Mg16Te8SeS7 [I-4]
functional: HSEsol
calculated band gap with spin-orbit coupling: 3.16 eV
density: 3.25 g/cm³
energy above competing phases: 54 meV/atom

I4 Li1 Mn1 [P21/c, no. 14]
functional: r2SCAN+rVV10
bulk modulus: 17 GPa

Au1 Ca2 Sn1 [P4/mmm, no. 123], (110)-oriented surface
functional: BEEF-vdW, on RPBE's structures
adsorption energy of H by BEEF-vdW: -0.23 eV
adsorption energy of CO by BEEF-vdW: -0.53 eV
adsorption energy of H less that of CO by BEEF-vdW: 0.30 eV

Ag2 Se2 Sr1 [P-3m1, no. 164]
functional: derived from HSE06, and from the study of doping limits (r2SCAN+rVV10, against HSE06's band edges)
span between the two doping limits: 1.13 eV

wurtz-stannite AgCd2GaS4, neutral silver vacancy
functional: r2SCAN+rVV10
change of the net moment by a vacancy: 0.00 μB

Li1 O6 Ta1 Te1 [P-421m, no. 113]
functional: r2SCAN+rVV10
energy of formation: -2.02 eV/atom

Au1 Bi1 Pd2 [Pmma, no. 51]
functional: r2SCAN+rVV10
calculated band gap: 0.00 eV

Cd5 O1 S4 [I-4m2, no. 119]
functional: r2SCAN+rVV10
energy of formation: -0.84 eV/atom

Ag2 Be1 Ge1 S4 [I-4, no. 82]
functional: r2SCAN+rVV10
density: 4.53 g/cm³
energy above competing phases: -2 meV/atom
cohesive energy: 3.86 eV/atom

Lu1 O4 Y1 [Cm, no. 8]
functional: an estimate of Ce³⁺'s light (PBEsol ΔSCF and a learned potential's force constants)
estimated Stokes shift of Ce³⁺: 0.39 eV
estimated width of each of Ce³⁺'s two emission bands at 300 K: 291 meV

As1 Ru1 Te1 [P21/c, no. 14]
functional: DD-r2SCANH with spin-orbit coupling
excess of the least direct gap over the band gap by DD-r2SCANH: 0.30 eV

α-magnesium sulfate
functional: an optimally tuned hybrid
calculated band gap: 10.13 eV

Cd1 Cu1 F4 [I4/mcm, no. 140]
functional: r2SCAN+rVV10
remark: the magnetic order is undecided
largest atomic moment: 0.76 μB
magnetisation: 0.16 T
lead of parallel spins over the best other order: 0.0 meV per magnetic atom

BiInS2 [R-3m], (10-14) surface
functional: DFT-r2SCAN
surface energy: 0.22 J/m2

Ba2 O6 Sc2 Sr1 [I4/mmm, no. 139], neutral oxygen vacancy
functional: DFT-r2SCAN
change of the net moment by a vacancy: 0.00 μB

Be2 Ga1 Ti2 [P4/mbm, no. 127]
functional: DFT-r2SCAN
bulk modulus: 132 GPa

B4 Ir1 W1 [P-6m2, no. 187], (10-10)-oriented surface
functional: RPBE
adsorption energy of H by RPBE: -1.04 eV
adsorption energy of O by RPBE: -1.01 eV
adsorption energy of H less that of O by RPBE: -0.03 eV

gallium telluride (GaTe) [I4/mmm, no. 139]
functional: r2SCAN+rVV10
net moment: 0.00 μB/atom

Ti5Si [R32]
functional: DFT-r2SCAN
volume: 16.2 Å³/atom

aluminum diboride (AlB2) [P6/mmm, no. 191], interstitial hydrogen
functional: DFT-r2SCAN
binding energy of one added H atom: -1.95 eV
volume that one added H atom takes up: 4.5 Å³
change of the cell's net moment with one H atom added: 0.00 μB

O1 Ti3 Zn1 [Pm-3m, no. 221]
functional: DFT-r2SCAN
net moment: 0.00 μB/atom

gallium phosphide (GaP)
functional: QSGW with the vertex
band gap by QSGW with the vertex: 2.45 eV
least direct gap by QSGW with the vertex: 2.96 eV
measured: band gap = 2.26 eV (zinc blende, indirect), smallest direct gap = 2.78 eV (E0 end point of the alloy series)

Ca2 Ga3 [Immm, no. 71], (010)-oriented surface
functional: DFT-r2SCAN
work function: 3.69 eV

thorium oxytelluride (ThOTe) [P4/nmm, no. 129]
functional: DFT-r2SCAN
remark: another defect is cheaper
energy of the cheapest swap of two unlike atoms: 8.10 eV

Cl4 I1 Li5 [R-3m, no. 166]
functional: TDDFT on the F centre (PBE0, in an embedded cluster)
mean energy of the F centre's absorption band by TDDFT: 3.18 eV
photon energy of the lowest part of the F centre's band by TDDFT: 2.26 eV
splitting of the F centre's band by TDDFT: 1.39 eV

Hg4In5Se [R-3m], (10-1) surface
functional: r2SCAN+rVV10
work function: 4.07 eV

PTO (PbTiO3) [Amm2, no. 38], (011)-oriented surface
functional: DFT-r2SCAN
surface energy: 0.88 J/m2

Ir1 Sb1 [P63/mmc, no. 194], (21-30)-oriented surface
functional: DFT-PBEsol
surface energy: 1.22 J/m2

C1 Er2 Pb1 [P63/mmc, no. 194]
functional: DFT-r2SCAN
shear modulus: 53 GPa
Young's modulus: 133 GPa

Fe1 Mn3 Si4 [R3, no. 146], dilute limit of Sn doping
functional: DFT-r2SCAN
heat of solution of Sn on Si's site: 2.04 eV
heat of solution of Sn on Si's site at saturation: 2.04 eV
change of volume by one atom of Sn on Si's site: 10.7 Å³

Ga2 O5 Sr2 [Ima2, no. 46]
functional: r2SCAN+rVV10
electrons' distance to the next band at their edge: 2.92 eV
holes' least distance to the next band, among the states near their edge: 0.31 eV
hole mass in the lightest direction: 0.50 mₑ
distance from the holes' edge to the other spin's: 0.00 eV
holes' distance to the next band at their edge: 0.34 eV

Sc3V2Si3 [P63/mcm]
functional: DFT-r2SCAN
net moment: 0.00 μB/atom